| compound | symmetry | system | lab value | theory | remark | result |
|---|---|---|---|---|---|---|
| Cs2In2(Te4O10)(TeO3)2 | P-1 | - | - | HSE06+D3 | - | calculated band gap 4.40 eV |
| InP | - | - | band gap 1.35 eV (cubic (-43m)) | HSE06 hybrid DFT | - | calculated least direct gap 1.37 eV |
| Ni | - | - | a = 3.52 Å (cubic, 300 K) | PBE+D3 | - | lattice constant a 3.478 Å |
| NaBa4Sb3O12 | Im-3m | - | - | RPBE | of the electrons alone, at long wavelengths | refractive index 2.10; birefringence 0.000 |
| orthorhombic La4Ni3O10 | Cmce | - | a = 5.413, b = 27.96, c = 5.462 Å (diffraction, on the paper's own axes) | B3LYP | - | lattice constant a 5.461 Å; lattice constant b 28.259 Å; lattice constant c 5.579 Å |
| Nb4AlC3 MAX phase | - | - | - | revPBE | - | bulk modulus 210 GPa |
| C15 YRh2 | - | - | formation enthalpy -196 kJ/mol (by direct-synthesis calorimetry) | optB86b-vdW | - | formation energy -0.75 eV per atom |
| D022 VNi3 | - | - | - | rev-vdW-DF2 | - | formation energy -0.26 eV per atom |
| Cu3SbSe3 | Pnma | - | band gap 0.95 eV (powder, 295 K, optical absorption edge) | DFT (PBE) | - | calculated band gap 0.52 eV |
| chalcopyrite CuAlTe2 | - | - | - | r²SCAN+D3 | - | formation energy -0.39 eV per atom |
| Heusler Co2FeGe | - | - | saturation moment per atom 1.43 μB (L2_1) | RPBE | - | magnetic moment 1.45 μB per atom |
| alpha-ZrW2O8 | - | - | bulk modulus 104.3 GPa (0 K, resonant ultrasound) | PBE+D3 | D3 may have made this false | bulk modulus 90 GPa |
| AgSbO3 | Fd-3m | at the r2SCAN geometry | optical gap 2.3 eV (at room temperature, by spectroscopic ellipsometry, on a polished pressed pellet) | r²SCAN0 | - | calculated band gap 3.21 eV |
| alpha-NbO2 | I41/a | - | formation enthalpy -796.2 kJ/mol, or -2.751 eV/atom (298 K) | r2SCAN meta-GGA | - | formation energy -2.80 eV per atom |
| SrAuSi3 | I4mm | - | Debye temperature 410 K (polycrystal, calorimetric, low-temperature specific heat) | LAK | - | longitudinal speed of sound 4.87 km/s; transverse speed of sound 2.68 km/s; Debye temperature 328 K |
| filled skutterudite CeOs4P12 | - | - | optical gap 0.3 eV (filled skutterudite, optical) | B3LYP | - | calculated band gap 0.35 eV |